DFT results

Task: estimate the r2SCAN+rVV10 result for Ta₂Ni₁₀BiSe₃ [Amm2].
Answer: mean atomic volume 15 Å^3/atom

Task: estimate the r²SCAN result for Sr3La2Co4FeO15 [R3m].
Answer: mean atomic volume 11 Å^3/atom

Q: What does r²SCAN give for Y₂NiRhBi₂ [P-4m2]?
A: The net spin moment is 0.0 Bohr magnetons per atom.

Q: What does r²SCAN give for Ca₂CrRe₂O₁₂ [C2/c]?
A: The weighted surface energy of the Wulff shape is 0.29 J/m², the area fraction of the dominant facet family in the Wulff shape is 40 %, the Wulff shape flatness is 1.27, the particle elongation (Gibbs–Wulff construction) is 1.25, the sphericity of the Wulff shape is 0.88 and the energy of formation for a particle 5 nanometres in size is -2.223 eV atom⁻¹.

Q: What does r²SCAN give for the (001) surface plane of LaCuAl₃ [P4/nmm]?
A: The surface formation energy is 0.6 J/m².

Task: estimate the r²SCAN result for Y2MgB4O10 [P21/c].
Answer: K0 202 GPa

Q: What does HSE give for MgMo₆O₁₂ [R-3]?
A: The calculated minimum direct band gap is 1.63 eV.

Q: What does r²SCAN give for HfNb₂Al₂C₂ [P-3m1]?
A: The mean atomic volume is 14 Å^3/atom.

Q: What does r²SCAN give for the (20-21) surface plane of LaNi₄B [P6/mmm] (no spin)?
A: The surface formation energy is 1.8 J/m².

Task: estimate the RPBE result for the (111) surface plane of LiPt₂Ga [P4/mmm] (slab: large).
Answer: Ead of H using RPBE -0.46 eV, Ead of S using RPBE -1.05 eV and hydrogen adsorption energy minus sulfur adsorption energy calculated with the RPBE functional 0.59 eV

Q: What does r²SCAN give for Cu₂GaAlTe₄ [Pmn2₁]?
A: The net spin moment is 0.0 Bohr magnetons per atom.

Task: estimate the r²SCAN result for interstitial N in LaAl3 [P63/mmc].
Answer: E_bind (single N interstitial) 1.61 eV, effective volume of one added nitrogen atom 3.2 Å3 and change in total magnetic moment of the cell on adding one N atom 0.00 μ_B

Task: estimate the r²SCAN result for Ru₅ZnAl₆ [Immm].
Answer: K0 197 GPa

Task: estimate the r²SCAN result for SiC (silicon carbide) [Pbam].
Answer: heat of formation -0.2 eV atom⁻¹
In experiments on SiC (phase not stated), the formation enthalpy is -65.3 kJ/mol, or -0.338 eV/atom (298 K, marked uncertain).

Q: What does r²SCAN give for interstitial hydrogen (Hᵢ) in Zr₂Ti₁₉Al₃₉ [Pmmm]?
A: The E_bind (single H interstitial) is 1.04 eV, the effective volume of one added hydrogen atom is 0.2 Å3 and the change in total magnetic moment of the cell on adding one H atom is 0.25 μ_B.

Task: estimate the r²SCAN result for MgMn₃Au₂Te₁₂ [P2₁].
Answer: mean atomic volume 28 Å^3/atom

Q: What does r²SCAN give for CeBiHf₆Si₈O₃₂ [I-4]?
A: The mean atomic volume is 11 Å^3/atom.

Task: estimate the r²SCAN result for Nb₂AuC [Cmcm].
Answer: K0 215 GPa

Q: What does HSE give for La₂FeGaO₆ [R32]?
A: The heat of formation is -2.8 eV atom⁻¹.

Q: What does r²SCAN give for IrPt₂₀Cu₇Au₄ [P4/mmm]?
A: The net spin moment is 0.0 Bohr magnetons per atom.

Task: estimate the HSE result for CsLa8Zn4Si3AsO9 [P21/m].
Answer: calculated band-gap energy 0.5 eV

Q: What does r2SCAN+rVV10 give for the (10-14) surface of RbYO2 [R-3m]?
A: The ionization potential is 3.8 eV.

Q: What does r²SCAN give for the (10-10) surface plane of ordered Mg₀.₅Zn₀.₅O [P3m1]?
A: The surface formation energy is 1.3 J/m².

Q: What does HSE give for Mg2SnO4 [Pnma]?
A: The calculated band-gap energy is 3.7 eV.

Q: What does r2SCAN+rVV10 give for the (0001) surface plane of Hf₁₅Ti₄C₁₆As₄ [R-3m]?
A: The surface formation energy is 0.2 J/m².

Task: estimate the r²SCAN result for the (011) surface plane of CsNbTeO₆ [Imma] (remark: may be polar).
Answer: surface formation energy 1.1 J/m²

Task: estimate the r²SCAN result for CaIrO₃ (calcium iridate) [C2/m] (remark: the magnetic order is undecided).
Answer: max. atomic moment 0.45 μ_B, spontaneous magnetization 0.00 T, absolute spin polarisation at the Fermi level 0.00 % and lowest energy among non-FM spin configurations, referenced to FM -4 meV per magnetic atom
When CaIrO3 (Cmcm) is measured, the saturation moment per atom is 0.008 μB (polycrystal, 5 K, SQUID magnetometry).

Task: estimate the r2SCAN+rVV10 result for Be₂GeSiAs₄ [Cc].
Answer: mean atomic volume 19 Å^3/atom

Q: What does HSE give for TiV₂O₇ [C2/m]?
A: The calculated band-gap energy is 2.8 eV.

Task: estimate the derived from HSE06, and from the study of self-trapping (r2SCAN, with the carrier's self-interaction removed), with any spin-orbit correction result for NaCaBiMoO₆ [P2₁].
Answer: calculated energy gap, corrected for any spin-orbit coupling, minus the depth of the self-trapped electron state below the CBM 1.74 eV

Q: What does r2SCAN+U give for Mg₂₄CrV₅O₃₀ [C2/m]?
A: The mean atomic volume is 10 Å^3/atom.

Task: estimate the r²SCAN result for the (113) surface of TaNi4Be [P4/nmm] (no spin).
Answer: surface formation energy 2.5 J/m²